Calculated properties

HSE06 hybrid DFT gives SrGaN (P4/nmm, #129) (ε_[100] = -3%, uniaxial) a wavenumber of the lowest-lying optical phonon at the Brillouin zone centre (negative if imaginary) of 58.45 cm^-1.
WC predicts that VInF3 (Pm-3m, #221) (-3% (111) biaxial strain) has a mean atomic volume of 14.0 Å^3/atom.
OFR2 predicts that TiCoAgCu (P4mm, #99) (under an applied pressure of 6 GPa) has a density of states N(E) averaged over approximately E_F ± 0.2 eV of 0.897 states/eV per atom and an average v_F of 2.155 10⁵ m/s.
r2SCAN meta-GGA predicts that Ti2CoAl (F-43m, #216) (remark: doubtful) has a density ρ of 5.248 g/cm^3, an average nearest-neighbor distance of 2.653 Å, a unit-cell parameter a of 6.126 Å and an average distance from the Al site to its 8 nearest neighbors of 2.653 Å.
DFT (PBEsol) gives BaSn2 (Fd-3m, #227) a Drude plasma energy ħω_p averaged over directions of 3.551 eV and an orientationally averaged ρλ figure of merit of 32.27 10⁻¹⁶ Ω m².
r2SCAN meta-GGA gives MgCdPd3Si (R3m) (+0.8% uniaxial strain along [1-100]) (remark: without LO-TO splitting) a highest optical phonon frequency at Γ of 350 cm^-1.
DFT (PBEsol) gives In2Al2PAs3 (R3m) (+3.38% shear strain between [1-100] and [11-20]) an E(ε) − E(0) of 3.270 meV/atom and a shear stress τ of 1.252 GPa.
GAM predicts that Ca2BiIO6 (R3) has a bulk modulus K of 55 GPa.
DFT (PBEsol) gives PtNi3O6 (R3) (+2% biaxial strain in the (0001) plane) (remark: without LO-TO splitting) a highest optical phonon frequency at Γ of 588 cm^-1.
HSE03+SOC gives CoNiGeSi (Pmn21, #31) a calculated E_g of 0.00 eV.
DFT (PBEsol) predicts that CsIrSe2 (R3m, #160) has a θ_D from elastic constants of 233.2 K.
DFT (PBEsol) predicts that Ga4PAs2Sb (I-4, #82) has a bulk modulus K of 67 GPa.
DFT (PBEsol) gives Ta2VCN2 (Ama2) a calculated E_g of 0.00 eV.
DFT (PBEsol) predicts that Zn2GeSiAs4 (I-4, #82) has a harmonic average of the effective mass of holes over crystal directions of 0.112 m_e, a G_Hill of 42.20 GPa, a Hill Young's modulus E_H of 105.8 GPa, an elastic tensor component C11 of 110.7 GPa, an elastic tensor component C12 of 51.63 GPa and an elastic tensor component C13 of 52.97 GPa.
PET-MAD-S 1.6 (machine-learned potential) gives Ga2Se2Te (I41md, #109) (-4.5% (110) biaxial strain) a mean atomic volume of 27.4 Å^3/atom. Experimentally, unstrained Ga2Se2Te (I41md) has a volume of 28.26 Å³/atom (diffraction).
PET-OMat-S (machine-learned potential) gives Ta2Nb2AsP3 (Pmm2) a wavenumber of the lowest-lying optical phonon at the Brillouin zone centre (negative if imaginary) of 73.95 cm^-1.
DFT (PBEsol) gives Zn2Cd2SeS3 (P1, #1) a calculated E_g of 1.07 eV.
r2SCAN meta-GGA predicts that M'-type YTaO4 (+1% (100) biaxial strain) has a maximum distance from Y to its first-shell neighbors of 2.562 Å and a strain perpendicular to the (100) plane of -0.660 %.
r2SCAN+D3(BJ) gives PtTe (R-3m, #166) ((0001) biaxial strain, ε_∥ = +1.6%, ε_⊥ = 0) a density of states N(E) averaged over approximately E_F ± 0.2 eV of 0.447 states/eV per atom, an average v_F of 8.067 10⁵ m/s, an E(ε) − E(0) of 7.722 meV/atom and an average in-plane normal stress (+ tensile, − compressive) of 3.266 GPa.
PET-OMat-S+D3(BJ) (machine-learned potential) predicts that N2SeS2O2 (C2/c, #15) (under an applied pressure of 1.5 GPa) has a mean atomic volume of 15.4 Å^3/atom.
r2SCAN+D4 predicts that K2InCl5 (C2, #5) has a static dielectric constant of 4.5.
r2SCAN meta-GGA predicts that La3YS8 (P1, #1) has a formation energy of -2.10 eV/atom.
DFT (PBEsol) gives TiVC2 (P63/mmc, #194) (remark: without LO-TO splitting) a highest optical phonon frequency at Γ of 677 cm^-1.
HSE06 hybrid DFT predicts that Hf2TiS3 (P-62c, #190) has a mean atomic volume of 16.3 Å^3/atom.